compound & symmetry & experiment & method & remark & result \\
\hline
Na3PaF8 & I4/mmm & - & DFT-HSE06 & - & electronic permittivity 2.11; refractive index 1.45; birefringence 0.010; reflectance below the gap 0.034; electronic polarisability 10.2 Å³ per formula unit \\
BaCaMgSbP & Cmc21 & - & r2SCAN and r2SCAN+rVV10 & - & electronic permittivity 8.25; ionic permittivity 7.10; refractive index 2.87; birefringence 0.031; reflectance below the gap 0.234; electronic polarisability 25.4 Å³ per formula unit \\
Ba(OH)Br·2H$_{2}$O & No. 129 & - & r2SCAN and r2SCAN+rVV10 & - & electronic permittivity 2.89; ionic permittivity 3.92; refractive index 1.70; birefringence 0.052; reflectance below the gap 0.067; electronic polarisability 11.0 Å³ per formula unit \\
BaCuFeF$_{7}$ & No. 9 & - & DFT-HSE06 & - & electronic permittivity 2.51; refractive index 1.58; birefringence 0.027; reflectance below the gap 0.051; electronic polarisability 10.5 Å³ per formula unit \\
Mg2SnSe4 & Pnma & - & r2SCAN and r2SCAN+rVV10 & - & electronic permittivity 6.18; ionic permittivity 4.93; refractive index 2.49; birefringence 0.236; reflectance below the gap 0.182; electronic polarisability 26.4 Å³ per formula unit \\
Ag$_{2}$HgGeTe$_{2}$S$_{2}$ & No. 42 & - & DFT-HSE06 & - & electronic permittivity 8.75; refractive index 2.96; birefringence 0.409; reflectance below the gap 0.245; electronic polarisability 37.3 Å³ per formula unit \\
AgCrHfS$_{4}$ & No. 74 & - & r2SCAN and HSE06 & - & electronic permittivity 7.62; ionic permittivity 12.2; refractive index 2.76; birefringence 0.036; reflectance below the gap 0.219; electronic polarisability 23.4 Å³ per formula unit \\
antifluorite magnesium plumbide & - & - & DFT-r2SCAN & - & electronic permittivity 18.8; ionic permittivity 6.77; refractive index 4.34; birefringence 0.000; reflectance below the gap 0.391; electronic polarisability 16.3 Å³ per formula unit \\
FeWO$_{4}$Cl & No. 129 & - & r2SCAN+U+rVV10 and HSE06 & has imaginary modes & electronic permittivity 3.89; ionic permittivity 6.26; refractive index 1.97; birefringence 0.008; reflectance below the gap 0.107; electronic polarisability 13.4 Å³ per formula unit \\
Bi$_{14}$Mo$_{5}$O$_{36}$ & No. 5 & - & DFT-HSE06 & - & electronic permittivity 5.05; refractive index 2.25; birefringence 0.013; reflectance below the gap 0.148; electronic polarisability 115 Å³ per formula unit \\
Na$_{5}$Tb$_{4}$Si$_{4}$O$_{16}$F & No. 82 & - & DFT-HSE06 & - & electronic permittivity 2.88; refractive index 1.70; birefringence 0.011; reflectance below the gap 0.067; electronic polarisability 33.5 Å³ per formula unit \\
calcium copper selenite & No. 15 & - & DFT-HSE06 & - & electronic permittivity 3.36; refractive index 1.83; birefringence 0.226; reflectance below the gap 0.086; electronic polarisability 14.9 Å³ per formula unit \\
MgGa2Se4 & R-3m & MgGa2Se4 (I-4): size of the birefringence 0.048 (at 546 nm, polarizing microscope with Berek compensator) & r2SCAN and r2SCAN+rVV10 & - & electronic permittivity 6.31; ionic permittivity 3.26; refractive index 2.51; birefringence 0.080; reflectance below the gap 0.185; electronic polarisability 25.6 Å³ per formula unit \\
NH$_{4}$K$_{5}$Zn$_{4}$Sn$_{5}$S$_{17}$ & No. 119 & - & DFT-HSE06 & - & electronic permittivity 3.85; refractive index 1.96; birefringence 0.093; reflectance below the gap 0.106; electronic polarisability 104 Å³ per formula unit \\
RbSF$_{5}$ & No. 62 & - & DFT-HSE06 & - & electronic permittivity 2.05; refractive index 1.43; birefringence 0.095; reflectance below the gap 0.031; electronic polarisability 7.09 Å³ per formula unit \\
Sr2TiO4 & P21/c & Sr2TiO4 (I4/mmm): electronic permittivity 4.5 (powder, infrared reflectivity fit) & DFT-HSE06 & - & electronic permittivity 3.31; refractive index 1.82; birefringence 0.046; reflectance below the gap 0.084; electronic polarisability 11.2 Å³ per formula unit \\
Ba$_{2}$Mn(PO$_{4}$)$_{2}$ & No. 14 & - & DFT-HSE06 & - & electronic permittivity 2.78; refractive index 1.67; birefringence 0.020; reflectance below the gap 0.063; electronic polarisability 17.4 Å³ per formula unit \\
AgCuTiS3 & P21/m & - & DFT-r2SCAN & has imaginary modes & electronic permittivity 12.2; refractive index 3.49; birefringence 0.805; reflectance below the gap 0.308; electronic polarisability 20.6 Å³ per formula unit; highest polar longitudinal frequency 383 cm-1 \\
La$_{2}$CuFeO$_{6}$ & No. 148 & - & DFT-HSE06 & - & electronic permittivity 8.19; refractive index 2.86; birefringence 0.079; reflectance below the gap 0.232; electronic polarisability 19.9 Å³ per formula unit \\
HgCdTe2 & Pmn21 & - & r2SCAN and r2SCAN+rVV10 & - & electronic permittivity 10.1; ionic permittivity 4.79; refractive index 3.18; birefringence 0.061; reflectance below the gap 0.272; electronic polarisability 24.9 Å³ per formula unit \\
K4UO5 & P-1 & - & DFT-HSE06 & - & electronic permittivity 2.90; refractive index 1.70; birefringence 0.075; reflectance below the gap 0.068; electronic polarisability 16.6 Å³ per formula unit \\
cesium hexafluoroplatinate(IV) & No. 164 & refractive index 1.542 (powder, at 589 nm, along c, grain immersion in white light) & DFT-r2SCAN & - & electronic permittivity 2.45; ionic permittivity 3.24; refractive index 1.57; birefringence 0.036; reflectance below the gap 0.049; electronic polarisability 13.1 Å³ per formula unit \\
YSiTe3 & P-31m & - & r2SCAN and r2SCAN+rVV10 & - & electronic permittivity 7.91; ionic permittivity 3.23; refractive index 2.81; birefringence 0.516; reflectance below the gap 0.226; electronic polarisability 27.7 Å³ per formula unit \\
SrMn(BO$_{3}$)$_{2}$ & No. 148 & - & DFT-HSE06 & - & electronic permittivity 3.92; refractive index 1.98; birefringence 0.311; reflectance below the gap 0.108; electronic polarisability 12.8 Å³ per formula unit \\
BaInTaO$_{5}$ & No. 15 & - & DFT-HSE06 & - & electronic permittivity 3.84; refractive index 1.96; birefringence 0.055; reflectance below the gap 0.105; electronic polarisability 14.6 Å³ per formula unit \\
CoGaTeO$_{6}$ & No. 102 & - & DFT-HSE06 & - & electronic permittivity 4.72; refractive index 2.17; birefringence 0.165; reflectance below the gap 0.137; electronic polarisability 11.9 Å³ per formula unit \\
SrAs & P-6m2 & - & r2SCAN and r2SCAN+rVV10 & - & electronic permittivity 8.16; ionic permittivity 4.28; refractive index 2.86; birefringence 1.096; reflectance below the gap 0.232; electronic polarisability 10.3 Å³ per formula unit \\
Mg2ZnMoO6 & R3 & - & DFT-r2SCAN & - & electronic permittivity 4.31; ionic permittivity 10.9; refractive index 2.08; birefringence 0.165; reflectance below the gap 0.122; electronic polarisability 13.6 Å³ per formula unit \\
Na6OSe2 & P-3m1 & - & DFT-HSE06 & - & electronic permittivity 3.82; refractive index 1.95; birefringence 0.028; reflectance below the gap 0.104; electronic polarisability 20.8 Å³ per formula unit \\
IrN2 & P21/c & - & DFT-HSE06 & - & electronic permittivity 13.5; refractive index 3.68; birefringence 0.534; reflectance below the gap 0.328; electronic polarisability 5.29 Å³ per formula unit \\
cubic gallium antimonide & - & electronic permittivity 14.44 (zincblende, 4 K, infrared reflectivity), refractive index 3.7 (single crystal, at 4300 nm) & DFT-HSE06 & - & electronic permittivity 13.7; refractive index 3.70; birefringence 0.000; reflectance below the gap 0.330; electronic polarisability 11.0 Å³ per formula unit \\
BaVN$_{2}$ & No. 64 & - & DFT-r2SCAN & - & electronic permittivity 13.6; ionic permittivity 10.9; refractive index 3.69; birefringence 1.193; reflectance below the gap 0.329; electronic polarisability 12.7 Å³ per formula unit \\